Computed values

hexagonal close-packed iridium
functional: GGA-PBEsol
density of states N(E) averaged over approximately E$_{F}$ ± 0.2 eV: 1.156 states/eV per atom
G$_{H}$: 161.8 GPa
Young's modulus (Voigt–Reuss–Hill average): 426.2 GPa
E − E$_{fcc}$: 81.44 meV per atom
Poisson's ratio (Voigt–Reuss–Hill average): 0.317
polycrystalline longitudinal elastic wave velocity v$_{l}$: 5.171 km/s
experiment: Ir (Fm-3m): shear modulus 214 GPa, Young's modulus 517 GPa (polycrystal, annealed), longitudinal speed of sound 5.32 km/s (polycrystal); Ir (fcc, Fm-3m): Poisson's ratio 0.26 (298 K, annealed)

NbWIr$_{2}$ (space group Pmmm)
functional: r²SCAN
computed bandgap energy: 0.00 eV

Ba2IrZnO6 (space group Fm-3m), at 12 GPa
functional: MACE-MPA-0 (machine-learned potential)
remark: not the ground state
min. optical phonon freq. at Γ (imag. as negative): 110.2 cm-1

Ti$_{3}$N (space group Cmmm)
functional: GGA-PBEsol
density of states N(E) averaged over approximately E$_{F}$ ± 0.2 eV: 0.616 states/eV per atom
mean Fermi velocity ⟨v$_{F}$⟩: 2.834 10⁵ m/s
G$_{H}$: 66.70 GPa
Young's modulus (Voigt–Reuss–Hill average): 174.0 GPa
orientationally averaged unscreened plasma frequency: 3.454 eV
product of resistivity and electron mean free path, averaged over directions: 14.88 10⁻¹⁶ Ω m²

ZnZrF6 (space group R-3), +1.6% uniaxial strain along [0001], other dimensions held
functional: HLE16
ε$_{∞}$ (isotropic average): 1.917
n$_{∞}$ (orientational average): 1.385
birefringence (n$_{e}$ − n$_{o}$): 0.004

scandium monotelluride (ScTe) (space group P6$_{3}$/mmc), pressurized to 1.5 GPa
functional: GGA-PBEsol
average volume per atom: 23.9 A^3/atom
experiment: ScTe (P63/mmc) at ambient pressure: volume 24.71 Å³/atom (293 K, diffraction)

RuRhZnSn (space group F$\bar{4}$3m)
functional: r²SCAN
remark: doubtful: differences from other cells or methods may come from unequal k-meshes, smearings or other settings; without LO-TO splitting
maximum zone-center phonon frequency (no LO-TO splitting): 209 cm-1

Au$_{3}$SnSb$_{2}$ (space group Fmmm)
functional: HISS
computed bandgap energy: 0.00 eV

HfRh$_{2}$Cu (space group P4/mmm)
functional: r²SCAN
average volume per atom: 14.6 A^3/atom

Sn$_{3}$Te$_{2}$I$_{2}$ (space group C2/m)
functional: r²SCAN+rVV10
remark: without LO-TO splitting
maximum zone-center phonon frequency (no LO-TO splitting): 137 cm-1

Mg$_{2}$Al (space group P6$_{3}$/mmc)
functional: GGA-PBEsol
average volume per atom: 20.2 A^3/atom

Ru$_{3}$As$_{7}$P$_{5}$ (space group P1), under uniaxial strain of +3% in the [010] direction
functional: GGA-PBEsol
min. optical phonon freq. at Γ (imag. as negative): 115.7 cm-1